HSE06 predicts that tetragonal K2CdSiTe4 [I-42m] (I-42m ordered phase, 100% dissimilar pairs) has a V/N of 34.0 Å³/atom.

SOGGA gives RbErS2 [R-3m] (remark: doubtful: the cell may not be fully relaxed) a V/N of 26.0 Å³/atom. When it is measured, the volume is 26.67 Å³/atom (293 K, diffraction).

PET-OMAD-S+D3(BJ) (machine-learned potential) gives monoclinic indium gallium telluride (InGa2Te3) [C2/m] a V/N of 29.0 Å³/atom.

TM gives tetragonal uranium iron silicide (UFe2Si2) [I4/mmm] ((001) biaxial strain, ε = +1.5%) (remark: doubtful) a V/N of 14.3 Å³/atom.

r2SCAN+rVV10 gives tetragonal intermetallic HfCoIn5 [P4/mmm] a V/N of 20.4 Å³/atom.

PET-MAD-S 1.6 (machine-learned potential) gives monoclinic Cs4Se2TeS3 [Cc] (P1 ordered phase, 62% dissimilar pairs) a V/N of 38.2 Å³/atom.

r2SCAN predicts that monoclinic Ti6C3N2 [C2/m] ((010) biaxial strain, ε = -3%) has a V/N of 10.3 Å³/atom.

r2SCANh gives monoclinic calcium magnesium vanadium oxide (CaMgV2O7) [C2] a V/N of 13.1 Å³/atom. As measured, CaMgV2O7 (P21/c) has a volume of 12.36 Å³/atom (diffraction).

SevenNet-l3i5 (machine-learned potential) gives rhombohedral nickel titanium oxide (NiTiO3) [R32] ((0001) biaxial strain, ε = -4.5%) (remark: not the ground state) a V/N of 9.8 Å³/atom. As measured, unstrained NiTiO3 (R-3) has a volume of 10.08 Å³/atom (diffraction).

PBEsol predicts that hexagonal NaGeP [P63mc] has a V/N of 21.4 Å³/atom.

vdW-DF2 predicts that monoclinic K3Rb3H4F2 [C2] has a V/N of 23.7 Å³/atom.

LDA predicts that cubic intermetallic CrAu3 [Pm-3m] has a V/N of 16.0 Å³/atom.

MACE-MPA-0+D3(BJ) (machine-learned potential) gives CdHgOTe [P-4] a V/N of 24.3 Å³/atom.

PBEsol predicts that La2Pd3PtAgGa3 [Cm] (-3% biaxial strain in the (001) plane) has a V/N of 18.8 Å³/atom.

r2SCAN+rVV10 gives orthorhombic mercury tin sulfide (HgSnS) [Cmcm] (at p = 1 GPa) a V/N of 25.5 Å³/atom.

PET-OMAD-S (machine-learned potential) predicts that monoclinic intermetallic Au3Pd7 [C2/m] has a V/N of 15.2 Å³/atom.